DFT results

CaFeSi2O6 in C2/c by optB88-vdW → elastic constant C33 244 GPa, elastic constant C44 52.3 GPa, elastic constant C66 67.0 GPa
karrooite (MgTi2O5) in Cmcm by revPBE → elastic constant C33 227 GPa, elastic constant C44 68.3 GPa, elastic constant C66 50.8 GPa
orthorhombic calcium tin oxide by SCAN → elastic constant C33 262 GPa, elastic constant C44 80.9 GPa, elastic constant C66 101 GPa
barium metal (Ba) in Im-3m by MS2 → elastic constant C33 11.7 GPa, elastic constant C44 10.1 GPa, elastic constant C66 10.1 GPa [expt.: C44 9.5 GPa (300 K, inelastic neutron scattering)]
aluminium (Al) in Fm-3m by r2SCAN+D3 → elastic constant C33 153 GPa, elastic constant C44 52.4 GPa, elastic constant C66 52.4 GPa [expt.: C44 28.5 GPa (single crystal, 293 K, ultrasonic)]
rock-salt europium monosulfide in Fm-3m by revPBE → elastic constant C33 117 GPa, elastic constant C44 27.9 GPa, elastic constant C66 27.9 GPa [expt.: C44 27.3 GPa (cubic, 77 K)]
cubic perovskite barium tin oxide by revPBE → elastic constant C33 232 GPa, elastic constant C44 86.6 GPa, elastic constant C66 86.6 GPa
K2Zn(CN)4 in Fd-3m by HSE06+D3 → elastic constant C33 26.8 GPa, elastic constant C44 3.0 GPa, elastic constant C66 3.0 GPa
zinc-blende ZnSe in F-43m by revPBE → elastic constant C33 74.5 GPa, elastic constant C44 35.5 GPa, elastic constant C66 35.5 GPa [expt.: C44 44.1 GPa (298 K)]
hematite (iron sesquioxide) by vdW-DF-cx → elastic constant C33 272 GPa, elastic constant C44 72.5 GPa, elastic constant C66 78.7 GPa [expt.: C33 299.2 GPa (single crystal, 298 K, ultrasonic), C44 85.3 GPa (hematite, single crystal, natural crystal, slightly imperfect), C66 93.5 GPa (hematite, single crystal)]
thallium arsenic selenide (Tl3AsSe3) in R3m by B3LYP (remark: it relaxed far from the starting structure) → elastic constant C33 4.2 GPa, elastic constant C44 0.9 GPa, elastic constant C66 2.4 GPa [expt.: C33 37.2 GPa (acoustic velocity), C44 8.15 GPa (acoustic velocity)]
HoPO4 in I41/amd by revPBE+D3 → elastic constant C33 358 GPa, elastic constant C44 76.3 GPa, elastic constant C66 17.2 GPa
rock-salt caesium hydride in Fm-3m by r2SCAN+rVV10 → elastic constant C33 28.9 GPa, elastic constant C44 4.1 GPa, elastic constant C66 4.1 GPa
europium hexaboride (EuB6) in Pm-3m by PBE → elastic constant C33 436 GPa, elastic constant C44 63.6 GPa, elastic constant C66 63.6 GPa [expt.: C44 60 GPa (single crystal, 200 K, ultrasonic)]
3C-gallium(III) phosphide by MS2 → elastic constant C33 139 GPa, elastic constant C44 72.2 GPa, elastic constant C66 72.2 GPa [expt.: C44 70 GPa]
hcp Dy in P63/mmc by r2SCAN+D3 → elastic constant C33 88.8 GPa, elastic constant C44 28.0 GPa, elastic constant C66 28.6 GPa [expt.: C33 79 GPa (single crystal, 300 K), C44 24.7 GPa (single crystal, 300 K), C66 26.4 GPa (hexagonal, single crystal, 4.2 K)]
normal spinel ZFO by r2SCAN → elastic constant C33 251 GPa, elastic constant C44 91.3 GPa, elastic constant C66 91.3 GPa [expt.: C44 75.9 GPa (single crystal, 0 K, ultrasound velocity)]
hcp Cd in P63/mmc by r2SCAN → elastic constant C33 42.0 GPa, elastic constant C44 16.1 GPa, elastic constant C66 38.7 GPa [expt.: C33 49.9 GPa (hcp (Mg type), single crystal), C44 19 GPa (hcp (Mg type), single crystal), C66 37.4 GPa (hcp, single crystal, 298 K)]
YAG (yttrium aluminum garnet) by BEEF-vdW → elastic constant C33 301 GPa, elastic constant C44 107 GPa, elastic constant C66 107 GPa [expt.: C44 115 GPa (garnet, single crystal, 298 K)]
cubic potassium niobium oxide by PBE0 → elastic constant C33 438 GPa, elastic constant C44 106 GPa, elastic constant C66 106 GPa [expt.: C44 90 GPa (cubic perovskite)]
chalcopyrite ZnSnAs2 in I-42d by optB88-vdW → elastic constant C33 82.1 GPa, elastic constant C44 39.7 GPa, elastic constant C66 39.9 GPa
B1 potassium fluoride by BEEF-vdW → elastic constant C33 54.9 GPa, elastic constant C44 13.4 GPa, elastic constant C66 13.4 GPa [expt.: C44 12.52 GPa (NaCl type, single crystal, 300 K, adiabatic)]
NaCl-type lithium iodide by rev-vdW-DF2 → elastic constant C33 39.7 GPa, elastic constant C44 15.5 GPa, elastic constant C66 15.5 GPa [expt.: C44 13.5 GPa (300 K)]
goslarite (ZnSO4·7H2O) by optB86b-vdW → elastic constant C33 36.7 GPa, elastic constant C44 12.1 GPa, elastic constant C66 19.3 GPa